Calculated properties

(100)-oriented CsRbO₂ surface (Imm2, #44), 4.2 Å film | PBE+D4 | electron affinity χ: 0.99 eV
SnGe (R-3m), (0001) surface, 14.1 Å film, hydrogen-capped | RPBE | electron affinity χ: 4.17 eV
(001)-oriented NaCl-type cesium bromide surface, 14.4 Å film | DFT (r2SCAN) | electron affinity χ: 0.96 eV
Bi2S3, sheet | rSCAN | electron affinity χ: 4.47 eV
2H-MoTe2 (P63/mmc), sheet, 1 layer | vdW-DF-cx | electron affinity χ: 3.91 eV; vs measured: MoTe2 (P63/mmc): electron affinity = 4.14 eV (film, 5.6 nm, UPS valence edge combined with the Tauc gap)
(112̄0)-oriented SnGeSe₂ surface (R3m, #160), 8.2 Å film | DFT (PBE) | electron affinity χ: 3.94 eV
In₂TeS, sheet | HSE06@PBE (remark: doubtful) | electron affinity χ: 3.60 eV
(110)-oriented B2 rubidium chloride surface, 11.0 Å film | PBE+D3(BJ) | electron affinity χ: 1.16 eV; vs measured: RbCl (Fm-3m): electron affinity = 0.5 eV (film, photoelectric yield with synchrotron radiation)
(100)-oriented β-GaAlO₃ surface (C2/m, #12), 17.7 Å film | DFT (PBE) | electron affinity χ: 3.83 eV
ZnTe (zinc telluride), (10-10) film, about 11 Å thick, with O for the outermost Te | DFT (PBE) | electron affinity χ: 4.33 eV
(112̄0)-oriented HgZnTe₂ surface (P3m1, #156), 6.8 Å film | DFT (PBE) | electron affinity χ: 3.91 eV
(100)-oriented ferroelectric orthorhombic hafnium oxide surface, 7.8 Å film | DFT (PBEsol) | electron affinity χ: 3.18 eV; vs measured: HfO2 (phase not stated): electron affinity = 2.7 eV
(101)-oriented Hf₂N₂O surface (I4/mmm, #139), 11.2 Å film | DFT (r2SCAN) | electron affinity χ: 2.42 eV
(110)-oriented zircon-type yttrium arsenate surface (I4₁/amd, #141), 10.0 Å film | MS2 | electron affinity χ: 3.76 eV
3R-MoS2 (R3m), sheet, 2 layers | DFT (r2SCAN) (remark: doubtful) | electron affinity χ: 4.21 eV; vs measured: MoS2 (P63/mmc): electron affinity = 4 eV
SnGeSeTe (Pm, #6), sheet, 1 layer | DFT (PBE) (remark: doubtful) | electron affinity χ: 3.38 eV